Task: estimate the DD-r²SCANH with spin-orbit coupling result for NaLi$_2$InP$_2$ (sodium lithium indium phosphide) (#122).
Answer: excess of the least direct gap over the band gap by DD-r2SCANH 0.00 eV

Q: What does r²SCAN give for SbPSO$_7$ (#1)?
A: The volume is 14.4 Å³/atom.

Q: What does anisotropic Eliashberg theory in PBEsol give for Ba$_2$Bi$_3$ intermetallic (#71)?
A: The superconducting temperature by anisotropic Eliashberg theory is 3.6 K.
Measurements on it find a superconducting temperature of 4.4 K.

Q: What does r²SCAN give for Al(OH)3 (P212121)?
A: The formation energy is -1.88 eV/atom.
Measurements on Al(OH)3 (phase not stated) find a formation enthalpy of -1.889 eV/atom (298 K).

Task: estimate the at 0 K, r²SCAN result for Li$_2$NbOF$_5$ (#8).
Answer: largest clamped Pockels coefficient r 5.02 pm/V, largest clamped n³r over the permittivity along the field 2.34 pm/V and clamped n³r in the best direction 21.5 pm/V

Q: What does BSE on r²SCAN give for (NO$_2$F)(ClF$_5$) (#8)?
A: The linear dichroism of the O K edge is 10.722 Mb and the depth of the O K edge's first peak under the conduction band by the Bethe-Salpeter equation is 5.6 eV.

Task: estimate the r²SCAN+rVV10 result for RbNaTiTe$_3$ (rubidium sodium titanium telluride) (#63).
Answer: formation energy -0.98 eV/atom

Q: What does r²SCAN+rVV10 give for Bi2ScO4Cl (P4/mmm)?
A: The frequency of ²⁰⁹Bi's highest NQR line is 52.77 MHz.